Calculated properties

According to DFT-r2SCAN, the yttrium gallium aluminum nitride YGaAl2N4 (Pm, no. 6) has a density of 4.488 g/cm³, a mean distance to the nearest neighbour of 1.929 Å, a lattice constant a of 5.269 Å, a lattice constant b of 3.283 Å, a lattice constant c of 5.747 Å and a β of the conventional cell of 90.72 °. According to DFT-PBEsol, BaSrHfTiO6 (F-43m, no. 216) (-2.4% biaxial strain in the (001) plane) has a density of 7.133 g/cm³, a mean distance to the nearest neighbour of 2.118 Å, a shortest distance from Sr to its first shell of neighbours of 2.788 Å, a longest distance from Sr to its first shell of neighbours of 2.844 Å and a strain normal to the (001) plane of 1.455 %. At the DFT-PBEsol level, the bismuth aluminum selenide BiAlSe3 (R-3c, no. 167) shows a density of 6.797 g/cm³, a mean distance to the nearest neighbour of 2.594 Å, a lattice constant a of 7.058 Å, a lattice constant c of 16.07 Å and a mean distance from the Bi site to its 3 nearest neighbours of 2.872 Å. At the DFT-PBEsol level, CuCo5Se8 (F-43m) shows a density of 7.044 g/cm³, a mean distance to the nearest neighbour of 2.296 Å, a lattice constant a of 9.773 Å and a mean distance from the Se site to its 4 nearest neighbours of 2.334 Å. At the DFT-PBEsol level, TiMoN2 (P4/mmm) shows a density of 7.436 g/cm³, a mean distance to the nearest neighbour of 2.122 Å, a lattice constant a of 3.001 Å, a lattice constant c of 4.262 Å and a mean distance from the Mo site to its 6 nearest neighbours of 2.125 Å. According to DFT-PBEsol, barium iron tantalate (Ba2FeTaO6) (P4/mmm, no. 123) has a density of 7.607 g/cm³, a mean distance to the nearest neighbour of 2.139 Å, a lattice constant a of 3.994 Å, a lattice constant c of 8.312 Å and a mean distance from the Ba site to its 12 nearest neighbours of 2.870 Å. Experiment gives LuN (Fm-3m) a density of 11.59 g/cm³ (cubic, theoretical density) and a = 4.756 Å (rock salt). At the DFT-PBE level, rock-salt lutetium nitride shows a density of 11.70 g/cm³, a lattice constant a of 4.752 Å and a mean distance from the Lu site to its 6 nearest neighbours of 2.376 Å. Experiment gives AlN (P63mc) a density of 3.26 g/cm³ (2H) and a = 3.111, c = 4.978 Å (wurtzite, bulk macrocrystals). According to DFT-PBEsol, wurtzite AlN (P63mc) has a density of 3.253 g/cm³, a mean distance to the nearest neighbour of 1.892 Å, a lattice constant a of 3.114 Å, a lattice constant c of 4.984 Å and a mean distance from the Al site to its 4 nearest neighbours of 1.895 Å. According to DFT-PBEsol, RuRhNi intermetallic (I4mm, no. 107) has a density of 11.63 g/cm³, a mean distance to the nearest neighbour of 2.565 Å, a lattice constant a of 2.639 Å and a mean distance from the Rh site to its 12 nearest neighbours of 2.621 Å. According to DFT-r2SCAN, Li2Ga intermetallic (P-62m, no. 189) has a density of 2.943 g/cm³ and a lattice constant c of 2.668 Å. At the DFT-PBEsol level, the zirconium niobium oxide ZrNb3O8 (Pmmm, no. 47) shows a density of 5.758 g/cm³, a mean distance to the nearest neighbour of 2.026 Å, a lattice constant a of 3.017 Å, a lattice constant b of 6.869 Å, a lattice constant c of 6.928 Å and a mean distance from the Nb site to its 6 nearest neighbours of 2.049 Å. Experimentally, Nb3Bi (Pm-3n) has a = 5.32 Å (β-W type, high-pressure phase). According to DFT-r2SCAN, A15 Nb3Bi has a density of 10.56 g/cm³, a mean distance to the nearest neighbour of 2.756 Å, a lattice constant a of 5.353 Å and a mean distance from the Bi site to its 12 nearest neighbours of 2.992 Å.